compound & space group & system & theory & remark & result & measured \\
\hline
AgCu4As3S4 & No. 6 & (001) biaxial strain, ε = +0.75% & DFT (PBE) & - & D(E) averaged from about 0.4 eV below to about 0.4 eV above E_F 0.331 states/eV per atom; E(ε) − E(0) 0.586 meV atom⁻¹; average in-plane normal stress (+ tensile, − compressive) 0.640 GPa & - \\
Nb3W2Si3 & No. 193 & - & DFT (PBEsol) & - & D(E) averaged from about 0.4 eV below to about 0.4 eV above E_F 0.698 states/eV per atom & - \\
LaCuTa2O7 & No. 119 & - & DFT (PBE) & doubtful & D(E) averaged from about 0.4 eV below to about 0.4 eV above E_F 0.144 states/eV per atom & - \\
AuMnSb & No. 119 & - & DFT-LDA & - & D(E) averaged from about 0.4 eV below to about 0.4 eV above E_F 0.334 states/eV per atom; largest atomic spin magnetic moment 3.928 μ_B & AuMnSb (F-43m): ordered moment 4.2 μB (for Mn) \\